DFT results

According to PBEsol, α-CTa2 (P-3m1) has a unit cell dimension a of 3.098 Å, a cell length c of 4.924 Å, a calculated density of 15.17 g/cm^3, a mean nearest-neighbour distance of 2.180 Å and a minimum atomic pair distance r_min of 2.180 Å. When it is measured, a = 3.104, c = 4.941 Å (Mo2C type, pseudohexagonal) and the density is 14.8 g/cm³ (Mo2C type, pycnometer). At the PBE level, the (0001) facet of hexagonal tantalum disilicide (8.8 Å film) shows a mean nearest-neighbour distance of 2.594 Å, a distance between the top and bottom atomic planes of the slab of 6.765 Å and a minimum atomic pair distance r_min of 2.543 Å. According to r2SCAN, a nitrogen-on-oxygen substitution (N(O)) in YAlO3 (yttrium orthoaluminate) (No. 167) (16.7% N) has a cell spin magnetic moment of 1 Bohr magnetons. According to PW91, the (11-20) surface of HgZnSSe (P3m1) (8.0 Å film) (remark: doubtful: it includes the strain energy of another functional's geometry) has a surface formation energy of 0.1 J m⁻². According to PBEsol, a neutral copper-on-aluminum antisite (Cu(Al)) in Al1 Cu2 Sn1 (No. 187) (32-atom cell, from the pure elements) (remark: doubtful) has a defect formation energy of 1.3 eV. According to PBEsol, HfCo2Si (P4/mmm) has a lowest zone-centre optic mode frequency (negative when imaginary) of 121.5 cm^-1. According to LDA, Ga1 In1 S3 (No. 12) (remark: doubtful) has a direction-averaged hole mass mh (harmonic mean) of 1.079 m₀. According to PBE+D3(BJ), Bi2 Br1 Cl1 O2 (No. 11) has a formation energy of -1.4 eV/atom. At the PBE level, the (100) surface of Nb2MoN3 (Cmcm) (13.1 Å film) shows a workfunction of 3.9 eV. At the PBEsol level, a neutral niobium vacancy (V(Nb)) in NbO2 (niobium dioxide) (No. 88) (24-atom cell, Nb-rich) shows a defect formation energy of 2.9 eV. According to optB88-vdW, a bromine-on-sulfur substitution (Br(S)) in S1 Sb2 Te2 (No. 160) (1 in 7) has a calculated maximum bandgap in the neighbourhood of the Fermi energy of 0.392 eV and a calculated E_gap (HOMO-LUMO) of 0.000 eV. At the LDA level, SrAlGe (P-6m2) (remark: doubtful: it includes the strain energy of another functional's geometry) shows a formation energy of -0.5 eV/atom. At the r2SCAN level, As1 P1 S3 Y4 (No. 187) shows a highest Gamma-point phonon wavenumber of the calculated cell of 378.3 cm^-1 and an alloy formation enthalpy from the P-6m2 parent compounds Y4P2S3 and Y4As2S3 of 9.577 meV atom⁻¹. At the PBEsol level, perovskite MgGeO3 (Pnma) shows a cell volume per atom of 9 Å3/atom. Experimentally, MgGeO3 (C2/c) has a volume of 10.88 Å³/atom (293 K, diffraction). According to rev-vdW-DF2, a thallium-on-germanium substitution (Tl(Ge)) (site 1 of 2) in Ge2 Sb1 Sc1 Te5 (No. 156) (12.5% Tl) has a unit cell dimension a of 4.225 Å, a cell length c of 17.19 Å, an average distance from the impurity site to the 6 nearest atoms of 3.155 Å and a volume change per atom of 1.262 %. At the PBE level, a manganese-on-hafnium substitution (Mn(Hf)) in rock salt hafnium monocarbide (1 in 16) shows a density of states N(E) averaged over approximately EF ± 0.4 eV of 0.152 states/eV per atom, a near-EF spin polarization of -0.40 %, a cell spin magnetic moment of 2.764 Bohr magnetons and a maximum spin magnetic moment on a single atom of 2.573 Bohr magnetons. At the SevenNet-l3i5 (machine-learned potential) level, a neutral silver-on-lanthanum antisite (Ag(La)) in Ag1 La1 O2 (No. 166) (28-atom cell, from the pure elements) shows a defect formation energy of 9.6 eV. At the r2SCAN level, C49 hafnium disilicide shows a density of states N(E) averaged over approximately EF ± 0.2 eV of 0.202 states/eV per atom. According to PBE, the (11-20) facet of Bi2 Si1 Zn1 (No. 160) (9.0 Å film) has a mean nearest-neighbour distance of 2.683 Å, a distance between the top and bottom atomic planes of the slab of 7.921 Å and a minimum atomic pair distance r_min of 2.606 Å. According to PBEsol, a neutral germanium vacancy (V(Ge)) in beta-germanium(IV) nitride (No. 176) (28-atom cell) has a cell spin magnetic moment of 4.001 Bohr magnetons. At the PBE level, Ni substituting for Co (site 6 of 7) in Co7Cu3 (Amm2) (14.3% Ni) shows a density of states N(E) averaged over approximately EF ± 0.4 eV of 0.904 states/eV per atom, a near-EF spin polarization of -59.13 %, a cell spin magnetic moment of 10.08 Bohr magnetons and a maximum spin magnetic moment on a single atom of 1.624 Bohr magnetons. At the r2SCAN+rVV10 level, Al4Ga2As3I3 (Cm) (remark: doubtful: it includes the strain energy of another functional's geometry) shows a formation energy of -0.3 eV/atom. At the PET-OMAD-S (machine-learned potential) level, the (10-10) facet of HfN (hafnium mononitride) (No. 194) (10.9 Å film) shows a surface formation energy of 2.0 J m⁻². At the PBE level, Al5 N6 Y1 (No. 12) shows a cell volume per atom of 10 Å3/atom.